Formula & Space group & Case & Method & Result & experiment \\
\hline
CuAuSn & I4/mmm & - & PBE & density of states within about 0.2 eV of the Fermi level 0.296 states/eV per atom & - \\
CuAlHfTiO$_{6}$ & R3 & - & MACE-MPA-0 (machine-learned potential) & bulk modulus 172 GPa & - \\
gallium monophosphide & - & - & PET-MAD-S 1.6+D3(BJ) (machine-learned potential) & volume 19.9 Å³/atom & volume 20.24 Å³/atom (diffraction) \\
Ga$_{3}$P$_{2}$As(11$\bar{2}$0) surface & P3m1 & thickness t = 5.8 Å & PBE & electron affinity 4.97 eV & - \\